Calculated properties

* Mo2SeTe3 in #156, (0001) plane strained biaxially by -2.25%: PBE+D3(BJ) direction-averaged hole mass mh (harmonic mean) 0.655 m₀, average of the two in-plane principal stresses (tension taken as positive) -4.235 GPa
* KFeCr2O8 in C2/m, +1% biaxial strain in the (001) plane: PBE magnetic moment per atom 0.42 μB per atom
* CdHgSSe in #156: mBJ calculated energy band gap 0.79 eV
* Co2FeSi in #225: MACE-MPA-0 (machine-learned potential) bulk modulus B0 233 GPa
* GeO8Si3 in #5: r2SCAN (remark: doubtful: it includes the strain energy of another functional's geometry) formation energy from the elements -2.72 eV/atom
* TiCo in P4/nmm: SevenNet-0 (machine-learned potential) cell volume per atom 13.4 Å3/atom
* AlBN2 in #12: r²SCAN+rVV10 calculated energy band gap 3.42 eV
* Se2V, 2D form: HSEsol (remark: doubtful) magnetic moment per atom 0.36 μB per atom
* Ni3O4Zn in #223: rigid-ion Morse (force field) cell volume per atom 11.0 Å3/atom
* CrO3Ti in #155, (0001) plane strained biaxially by +3%: PBE largest single-site spin moment (m_max) 2.198 μB, strain energy 15.52 meV atom⁻¹, average of the two in-plane principal stresses (tension taken as positive) 8.165 GPa
* SnSi4Ge5 in R3m, -2.25% biaxial strain in the (0001) plane: PBEsol cell volume per atom 21.8 Å3/atom
* AlMg14Sb in #187: PBE cell volume per atom 22.5 Å3/atom
* Cu2MnSe4Sn in #25: PBE electronic density of states near the Fermi level (within about 0.4 eV) 0.307 states/eV per atom, near-EF spin polarization 16.24 %, largest single-site spin moment (m_max) 4.090 μB, energy difference ΔE with respect to the I-42m ordered configuration 24.69 meV atom⁻¹
* Ga2Y in #191: PBEsol cell volume per atom 20.2 Å3/atom [experiment: volume = 21.05 Å³/atom (diffraction)]
* CdCl3K in #221: PBEsol unit-cell parameter a 5.158 angstrom, mass per unit volume 3.121 g cm⁻³, ⟨dNN⟩ 2.792 angstrom [experiment: CdCl3K (E24, Pnma): density = 3.33 g/cm³]
* fcc Ir: LAK cell volume per atom 14.6 Å3/atom [experiment: volume = 14.15 Å³/atom (diffraction)]